Cd5S3SeTe (space group Imm2), at a pressure of 6 GPa by GGA-PBE → V/N 25.9 Å³ per atom
Ge2SiC (space group Pmm2), at a pressure of 12 GPa by GGA-PBEsol → V/N 15.2 Å³ per atom
Ge (space group C2/m), at 1.5 GPa by GGA-PBE → V/N 19.5 Å³ per atom [experiment: Ge (Fd-3m) at ambient pressure: volume 22.64 Å³/atom (298 K, diffraction)]
GaAlBN3 (space group P3m1) by PET-OMAD-S (machine-learned potential) → V/N 9.3 Å³ per atom
Al2SbF (space group P-6m2) by rev-vdW-DF2 → V/N 19.8 Å³ per atom
Y4ZnN4O (space group P-43m) by GGA-PBEsol → V/N 14.4 Å³ per atom
wurtzite boron nitride by PBE+D3 → V/N 5.9 Å³ per atom [experiment: BN (F-43m): volume 5.91 Å³/atom (diffraction)]
EuPtAlGa2 (space group Imm2) by MACE-MPA-0 (machine-learned potential) → V/N 20.2 Å³ per atom
matlockite-type BaFBr (space group P4/nmm), +1.2% uniaxial strain along [110] by PET-OMat-S (machine-learned potential) → V/N 26.6 Å³ per atom [experiment: unstrained BaFBr (P4/nmm): volume 25.20 Å³/atom (diffraction)]
indium gallium aluminum oxide (In2GaAlO6) (space group Cm), (001)-plane biaxial strain: +1% by GGA-PBE → V/N 12.4 Å³ per atom
MnP-type NiSi (space group Pnma) by GGA-PBE → V/N 12.2 Å³ per atom [experiment: volume 12.09 Å³/atom (diffraction)]
hafnium titanium nitride (HfTi2N3) (space group I4/mmm), (100)-plane biaxial strain: +1.2% by GGA-PBEsol → V/N 10.3 Å³ per atom
tetragonal PTO by GGA-PBE (remark: doubtful: it relaxed to a cell whose proportions differ from the given one's by over 8%) → V/N 14.1 Å³ per atom [experiment: volume 12.66 Å³/atom (90 K, diffraction)]
titanium molybdenum carbide (Ti2Mo2C3) (space group R3m) by GGA-PBEsol → V/N 11.1 Å³ per atom
Na-Zn-Bi compound NaZn4Bi2 (space group R-3m) by GGA-PBEsol → V/N 22.5 Å³ per atom
4H-SiC (space group P63mc) by rev-vdW-DF2 → V/N 10.4 Å³ per atom [experiment: SiC (24-layer polytype, R3m): volume 10.37 Å³/atom (diffraction)]
tantalum niobium tungsten silicide (TaNbWSi6) (space group P2) by GGA-PBE → V/N 14.3 Å³ per atom
Ag2MgGeS4 (space group I-4) by PBE+D3(BJ) → V/N 22.2 Å³ per atom
CaSrSn2O6 (space group P4/mmm) by GGA-PBEsol → V/N 13.2 Å³ per atom
lithium niobium osmium oxide (Li2NbOsO6) (space group R-3) by MACE-MPA-0 (machine-learned potential) → V/N 10.8 Å³ per atom
ordered Hf0.5Zr0.5N (space group P-6m2), +3.6% strain applied along the [0001] axis by GGA-PBEsol → V/N 11.8 Å³ per atom
Ba2ZrTiO6 (space group P4mm) by rigid-ion Morse (force field) (remark: doubtful) → V/N 13.8 Å³ per atom
cobalt nickel silicide (Co4NiSi10) (space group Immm), at a pressure of 4 GPa by GGA-PBEsol → V/N 12.3 Å³ per atom
Pb2CO2 (space group I-4m2) by revPBE+D3(BJ) → V/N 16.7 Å³ per atom